Calculated properties

Sn2Si3Ge11 (Pm, No. 6); SevenNet-l3i5 (machine-learned potential); shear modulus (Hill average) 26.35 GPa; Young's modulus (Hill average) 68.64 GPa; highest zone-centre vibration of the computed cell 335.3 cm⁻¹; energy of mixing from Sn5Ge11 and Si5Ge11 in the Pm structure 27.98 meV/atom; Poisson's ratio (Hill average) 0.302; Vickers hardness (empirical estimate) 3.979 GPa
TeSe5 (C2), Sb substituting for Se (site 3 of 3), 5% Sb; PBE+D3(BJ); lattice constant a 7.118 Å; lattice constant b 4.051 Å; lattice constant c 10.58 Å; mean distance from the doped site to its 2 nearest neighbours 2.678 Å; change in volume per atom -0.488 %
WHfO4 (Pmmm, No. 47), (100) surface plane, film thickness 7.6 Å; r²SCAN; density of states within about 0.2 eV of the Fermi level 0.190 states/eV per atom
C15 NbCr2, neutral Cr vacancy (V_{Cr}), supercell of 24 atoms, under chromium-rich conditions; MACE-MPA-0 (machine-learned potential); defect formation energy 2.72 eV
zirconium(IV) telluride (P-3m1, No. 164), two-dimensional (2D) nanosheet, N = 3 layers; LDA; work function 5.17 eV
BaSr (Pm-3m, No. 221); r²SCAN; transverse speed of sound in a polycrystal 1.299 km/s; elastic Debye temperature 109.6 K
GaAlS3 (R3c, No. 161); PET-OMat-S (machine-learned potential); shear modulus (Hill average) 37.67 GPa; Young's modulus (Hill average) 99.09 GPa; elastic constant C11 154.0 GPa; elastic constant C12 69.48 GPa; elastic constant C13 50.97 GPa; elastic constant C33 154.1 GPa
GeSi5 (P-1), As substituting for Ge, 1 in 4; PBE; substitution energy 0.36 eV
GeSiO4 (Cmmm, No. 65), (100) surface plane, film thickness 12.3 Å; rigid-ion Morse (force field); surface energy 1.97 J/m2
In2B3N5 (Imm2); PET-OMAD-S (machine-learned potential); volume 8.9 Å³/atom
Sn2Ge3CSi4 (Cm, No. 8); r²SCAN; mean distance from Ge to its 4 nearest neighbours 2.371 Å; mean distance from C to its 4 nearest neighbours 2.147 Å
delafossite PdCoO2 (R-3m); PBE; mean Fermi velocity 3.699 10⁵ m/s
W3MoTe8 (Pm, No. 6); LDA; density of states within about 0.4 eV of the Fermi level 0.315 states/eV per atom
TiAl2 (I41/amd, No. 141); LDA; lattice constant a 3.901 Å; lattice constant c 23.93 Å; vs experimental value: a = 3.967, c = 24.297 Å
SnPb2Ge8Si3 (Cm, No. 8); PBE; mean distance from Sn to its 4 nearest neighbours 2.809 Å; mean distance from Pb to its 4 nearest neighbours 2.760 Å
In2AsP (Cm, No. 8); PET-OMat-S (machine-learned potential); energy of formation -0.22 eV/atom
monoclinic digallium trisulfide (Cc, No. 9), (010) surface plane, film thickness 13.1 Å; PBE; electron affinity 4.44 eV
CuNi (P4/mmm); PBEsol; density of states within about 0.2 eV of the Fermi level 0.945 states/eV per atom; spin polarisation near the Fermi level -61.90 %; largest spin moment on one atom 0.667 μB
ScGaO3 (C2/m, No. 12), (100) surface plane, film thickness 6.3 Å; LDA (remark: doubtful: it includes the strain energy of another functional's geometry); surface energy 0.76 J/m2
lithium nitride hydride (I41/a, No. 88), (001) surface plane, film thickness 12.3 Å; r²SCAN; surface energy 0.88 J/m2
cubic Ag2O (Pn-3m), (111) surface, 10.9 Å film; HSE06; ionization energy 5.71 eV
FeCoB2 (Pmn21, No. 31), (100) surface plane, film thickness 6.0 Å; PBE; net moment 0.32 μB/atom
η-AuSn4 (Ccce, No. 68), Ag atom occupying an Au lattice site (Ag_{Au}), 25% Ag substitution; r²SCAN+rVV10; density of states within about 0.4 eV of the Fermi level 0.385 states/eV per atom
Mg2CdZn3O6 (Cm); PBEsol; transverse speed of sound in a polycrystal 2.686 km/s; elastic Debye temperature 389.1 K